Simulation summary

ScPt2Zn3 intermetallic [P6/mmm] by r²SCAN => average DOS within approximately ±0.2 eV of the Fermi level 0.529 states/eV per atom
Co3TlAl2 intermetallic [P4/mmm] by LDA => average DOS within approximately ±0.2 eV of the Fermi level 0.490 states/eV per atom, Voigt–Reuss–Hill shear modulus 90.32 GPa, VRH-averaged elastic modulus E 232.7 GPa, elastic stiffness coefficient c11 309.2 GPa, elastic stiffness coefficient c12 115.3 GPa, elastic stiffness coefficient c13 133.9 GPa
TiNbMoAl5 intermetallic [P4/mmm] by optB88-vdW => average DOS within approximately ±0.2 eV of the Fermi level 0.630 states/eV per atom
NaRb4NBr2 [R-3m] by vdW-DF-C09 => average DOS within approximately ±0.2 eV of the Fermi level 0.615 states/eV per atom
Pd5SnSe2 (palladium tin selenide) [I4/mmm], +3% biaxial strain in the (001) plane by GAM => average DOS within approximately ±0.2 eV of the Fermi level 0.529 states/eV per atom
WMo2C3 [Cm] by r²SCAN => average DOS within approximately ±0.2 eV of the Fermi level 0.182 states/eV per atom, direction-averaged Drude plasma frequency 3.828 eV, ρ × λ (directional average) 19.71 10⁻¹⁶ Ω m²
Ti2AgZn intermetallic [I4/mmm] by GGA-PBEsol => average DOS within approximately ±0.2 eV of the Fermi level 1.168 states/eV per atom, mean Fermi velocity ⟨v_F⟩ 3.661 10⁵ m/s, elastic stiffness coefficient c11 154.0 GPa, elastic stiffness coefficient c12 99.81 GPa, elastic stiffness coefficient c13 107.6 GPa, elastic stiffness coefficient c33 185.8 GPa
CrPt2Ni2 intermetallic [C2/m], on the lattice of WPt2Ni2 by LDA => average DOS within approximately ±0.2 eV of the Fermi level 1.312 states/eV per atom, near-E_F spin polarization 21.71 %, highest spin moment of any atom 0.983 Bohr magnetons
Cu7Al intermetallic [Fm-3m] by SCAN => average DOS within approximately ±0.2 eV of the Fermi level 0.250 states/eV per atom
Zr4CdGa intermetallic [I422], +1% uniaxial strain along [110] by LDA => average DOS within approximately ±0.2 eV of the Fermi level 1.083 states/eV per atom
FeB (iron boride) [Cmcm], +2.25% shear strain between [100] and [001] by HSE (remark: doubtful: the cell isn't fully relaxed) => average DOS within approximately ±0.2 eV of the Fermi level 0.317 states/eV per atom, near-E_F spin polarization -4.60 %, highest spin moment of any atom 2.904 Bohr magnetons, E_strained − E_unstrained 1.998 meV/atom, shearing stress (τ) 3.739 GPa [measured: unstrained FeB (Pnma): ordered moment = 1.1 μB (for Fe, 4 K, magnetisation)]
TaAlPt3 [Cmcm] by LDA => average DOS within approximately ±0.2 eV of the Fermi level 0.337 states/eV per atom
CoPdNi2 [P4/mmm] by r²SCAN => average DOS within approximately ±0.2 eV of the Fermi level 1.217 states/eV per atom, mean Fermi velocity ⟨v_F⟩ 2.834 10⁵ m/s, near-E_F spin polarization -76.34 %, highest spin moment of any atom 2.163 Bohr magnetons
ScPd2Zn2 intermetallic [P-3m1] by HSE => average DOS within approximately ±0.2 eV of the Fermi level 0.447 states/eV per atom
Hf2Bi intermetallic [I4/mmm] by HSE => average DOS within approximately ±0.2 eV of the Fermi level 0.645 states/eV per atom
C15 TiCr2, -0.5% uniaxial strain along [111] by LDA => average DOS within approximately ±0.2 eV of the Fermi level 0.547 states/eV per atom, E_strained − E_unstrained 0.274 meV/atom, uniaxial stress σ (positive in tension) -1.050 GPa
TiAl2 intermetallic [Cmcm] by HSE => average DOS within approximately ±0.2 eV of the Fermi level 0.498 states/eV per atom
TiTaMg2 [P4/mmm] by r2SCAN+rVV10 => average DOS within approximately ±0.2 eV of the Fermi level 0.826 states/eV per atom, mean Fermi velocity ⟨v_F⟩ 3.409 10⁵ m/s, near-E_F spin polarization 6.13 %, highest spin moment of any atom 1.100 Bohr magnetons
TaCu3 intermetallic [Pm-3m] by EV93 => average DOS within approximately ±0.2 eV of the Fermi level 1.455 states/eV per atom, mean Fermi velocity ⟨v_F⟩ 2.390 10⁵ m/s
Ag5Al intermetallic [P4/mmm], -1.5% uniaxial strain along [100] by r2SCAN+rVV10 => average DOS within approximately ±0.2 eV of the Fermi level 0.272 states/eV per atom
Ti2IrSi5 [C222], on the lattice of Ti2IrAl5 by r²SCAN => average DOS within approximately ±0.2 eV of the Fermi level 0.529 states/eV per atom
SrRhGa intermetallic [P4/nmm] by OFR2 => average DOS within approximately ±0.2 eV of the Fermi level 0.294 states/eV per atom
ScRhNi2 intermetallic [P4/mmm] by r²SCAN => average DOS within approximately ±0.2 eV of the Fermi level 0.690 states/eV per atom, mean Fermi velocity ⟨v_F⟩ 3.610 10⁵ m/s, near-E_F spin polarization -35.71 %, highest spin moment of any atom 0.549 Bohr magnetons
TiMoCN [R-3m], on the lattice of TiNbCN by N12 => average DOS within approximately ±0.2 eV of the Fermi level 0.586 states/eV per atom